Within GGA-PBEsol, thortveitite (O7Sc2Si2) is found to have a calculated band gap of 4.39 eV. Within HSE06, orthorhombic AsIn4NP2 (space group Pmm2, No. 25) is found to have a calculated smallest direct gap of 0.284 eV. tetragonal Ag2GeS4Zn (space group I-42m, No. 121) was studied in vdW-DF2, where its energy of formation equals -0.48 eV per atom. Measurements on Ag2GeS4Zn (phase not stated) find a formation enthalpy of -449.2 kJ/mol (298.15 K, from equilibrium with GeS, GeS2 and ZnS, extrapolated from about 500 K, EMF of galvanic cells). Within GGA-PBEsol, monoclinic GeO2 (space group C2/m, No. 12) is found to have a mean electronic relative permittivity of 4.215 and a long-wavelength refractive index (mean over directions) of 2.053. As measured, GeO2 (P42/mnm) has an electronic permittivity of 4.4 (along c). As measured, GeO2 (amorphous) has a refractive index of 1.6176 (at 486 nm). B19 VPt (space group Pmma) (-0.8% uniaxial strain along [010]) was studied in r²SCAN, where its longest distance from Pt to its first shell of neighbours equals 2.788 Å and its mean transverse strain equals 0.173 %. Within BEEF-vdW, trigonal intermetallic YInGa (space group P3m1, No. 156) is found to have a density of states within about 0.2 eV of the Fermi level of 0.427 states/eV per atom and a mean Fermi velocity of 6.219 10⁵ m/s. cubic intermetallic Ti2WPt (space group Fm-3m, No. 225) (in the Ti2WCu lattice) was studied in r2SCAN+rVV10, where its calculated band gap equals 0.00 eV. rhombohedral Al7As2Sb5 (space group R3m, No. 160) was studied in LDA, where its hole mass (harmonic mean over directions) equals 0.202 m_e.